ordered Cd0.5Zn0.5S in P3m1, No. 156, +3% (0001) biaxial strain | DFT (PBE) | hole mass (harmonic mean over directions) 0.378 m_e | energy relative to the unstrained cell 12.35 meV/atom | mean in-plane stress, positive in tension 2.939 GPa
TaNbO5 (tantalum niobium oxide) in P21/m, No. 11, +1.5% (001) biaxial strain | DFT (PBE) | longest distance from Nb to its first shell of neighbours 2.276 Å | strain normal to the (001) plane -0.973 %
VSSe, two-dimensional crystal | DFT (PBE) (remark: without LO-TO splitting) | highest zone-center phonon frequency 405 cm-1
RhCo in P-3m1 | PET-OMat-S (machine-learned potential) (remark: without LO-TO splitting) | highest zone-center phonon frequency 257 cm-1
La2CuIn in P4/mmm | MACE-MPA-0 (machine-learned potential) | elastic constant C44 26.48 GPa | Poisson's ratio (Hill average) 0.318 | longitudinal speed of sound in a polycrystal 3.187 km/s | transverse speed of sound in a polycrystal 1.646 km/s | elastic Debye temperature 181.7 K
Ga5AlP6 (gallium aluminum phosphide) in P3m1, No. 156, -0.5% (0001) biaxial strain | DFT (PBE) | computed band gap 1.41 eV
Hf2N (hafnium nitride) in P42/mnm, No. 136, +0.75% (001) biaxial strain | DFT (PBEsol) (remark: doubtful) | energy relative to the unstrained cell 2.260 meV/atom
Sc2InAlO6 in R3, +2% biaxial strain in the (0001) plane | MACE-MPA-0 (machine-learned potential) | volume 11.6 Å³/atom
SrTiO3 (strontium titanium oxide) in R3m, No. 160 | GW (G0W0@PBE) | computed smallest direct gap 4.169 eV; vs experimental value: SrTiO3 (cubic perovskite, Pm-3m): smallest direct gap = 3.75 eV
CoNi2B3 (cobalt nickel boride) in C2/m, No. 12 | PET-OMat-S (machine-learned potential) (remark: without LO-TO splitting) | highest zone-center phonon frequency 754 cm-1
hexagonal MoP, -1% (10-10) biaxial strain | vdW-DF-cx | volume 14.1 Å³/atom; vs experimental value: unstrained MoP (P-6m2): volume = 14.35 Å³/atom (diffraction)
HfTi2NbSi4 (hafnium titanium niobium silicide) in Pmmm, No. 47, -2.4% (001) biaxial strain | DFT (r2SCAN) | computed band gap 0.00 eV
NaCrSe2 (sodium chromium selenide) in R-3m, No. 166 | DFT (PBEsol) | largest spin moment on one atom 2.967 μB; vs experimental value: ordered moment = 2.3 μB (for Cr, neutron diffraction)
La2O3 (lanthanum oxide) in P6/mmm, No. 191, initialized in the P-62m phase | PW91 (remark: doubtful: it includes the strain energy of another functional's geometry) | energy relative to the P-3m1 structure 226.9 meV/atom
Fe2PAsSe6 in Cm | DFT (PBE) | density of states within about 0.2 eV of the Fermi level 0.723 states/eV per atom
RuNbO4 (ruthenium niobium oxide) in Cmmm, No. 65 | DFT-LDA | volume 10.8 Å³/atom
rock-salt BaSe in Fm-3m, No. 225, +1.2% uniaxial deformation along [111] | DFT (PBEsol) | lowest optical phonon at the zone centre (negative if imaginary) 105.3 cm⁻¹ | mean electronic relative permittivity 5.481 | long-wavelength refractive index (mean over directions) 2.341 | birefringence (extraordinary less ordinary index) 0.007; vs experimental value: unstrained BaSe (B1, Fm-3m): refractive index = 2.268 (at 589 nm); unstrained BaSe (rock-salt, Fm-3m): electronic permittivity = 4.97
TiSiO4 in P-3m1, at 6 GPa | DFT (r2SCAN) | change in volume -4.594 %
Cs3CdCl5 (cesium cadmium chloride) in I4/mcm, No. 140 | SevenNet-l3i5+D3(BJ) (machine-learned potential) | volume 35.7 Å³/atom
Ir-Pt-Al compound IrPtAl2 in P4/mmm, No. 123, +3% (001) biaxial strain | DFT (PBE) (remark: without LO-TO splitting) | highest zone-center phonon frequency 374 cm-1
rock-salt YbSe in Fm-3m, +3% biaxial strain in the (001) plane | DFT (PBE) | volume 26.6 Å³/atom; vs experimental value: unstrained YbSe (Fm-3m): volume = 26.09 Å³/atom (diffraction)
Cr2OTeI2 in Pmm2, No. 25 | rev-vdW-DF2 | net magnetic moment 1.01 μB/atom
Al2PCl in Pmn21, No. 31 | DFT (PBE) (remark: without LO-TO splitting) | highest zone-center phonon frequency 564 cm-1
CaTiMoO6 (calcium titanium molybdenum oxide) in P312, No. 149, +2% uniaxial deformation along [0001] | DFT (PBE) | volume 13.2 Å³/atom
PbSi5C4Ge2 in P3m1, No. 156 | DFT (PBE) | density of states within about 0.4 eV of the Fermi level 0.237 states/eV per atom
VInO2Se2 in P-6m2, No. 187 | PBE+D3(BJ) | volume 15.9 Å³/atom
ordered NiGe0.25Si0.75 in R3, No. 146, -2.4% (0001) biaxial strain | DFT (r2SCAN) | volume 11.3 Å³/atom
RbCuO (rubidium copper oxide) in I4/mmm, No. 139, initialized in the I4/m phase | SCAN | computed smallest direct gap 1.573 eV
TiWO4 in I-4m2 | DFT (r2SCAN) | lattice constant a 3.901 Å | lattice constant c 8.613 Å | density 7.492 g/cm³ | mean distance to the nearest neighbour 1.952 Å | shortest distance from O to its first shell of neighbours 1.951 Å | longest distance from O to its first shell of neighbours 2.099 Å
Ni2Na2CS in P4mm, No. 99, -2% (001) biaxial strain | DFT (PBEsol) | volume 16.8 Å³/atom
cubic perovskite CdCsF3 | PET-MAD-S 1.6 (machine-learned potential) | longitudinal speed of sound in a polycrystal 4.174 km/s | transverse speed of sound in a polycrystal 2.183 km/s | elastic Debye temperature 277.9 K; vs experimental value: longitudinal speed of sound = 4.226 km/s (cubic perovskite, 298 K, Hill average of single-crystal elastic constants, ultrasonic pulse), Debye temperature = 284.2 K (perovskite (cubic), 298 K, from elastic constants, from room-temperature elastic constants, Hill average)
PbAl2SnO6 (lead aluminum tin oxide) in I-42m, No. 121 | SevenNet-0 (machine-learned potential) | volume 10.9 Å³/atom